PbCO2Cl (#12) (biaxial ε_∥ = +2%, (010) plane) was studied in MACE-MPA-0 (machine-learned potential), where its V/N equals 18.4 Å³/atom. Measurements on unstrained HfSe2 (1T, P-3m1) find a smallest direct gap of 2.02 eV (reflectivity). 1T-HfSe2 ([1-100]–[11-20] shear strain: +2.4%) was studied in DFT-LDA, where its computed direct gap E_g,dir equals 1.148 eV. MgP4 (P21/c) was studied in r²SCAN (remark: without LO-TO splitting), where its highest-frequency Γ mode without LO–TO splitting equals 491 cm-1. As measured, NiTiO3 (R-3) has a volume of 10.08 Å³/atom (diffraction). Within rigid-ion Morse (force field), ilmenite NiTiO3 (R-3) (remark: not the ground state) is found to have a V/N of 10.4 Å³/atom.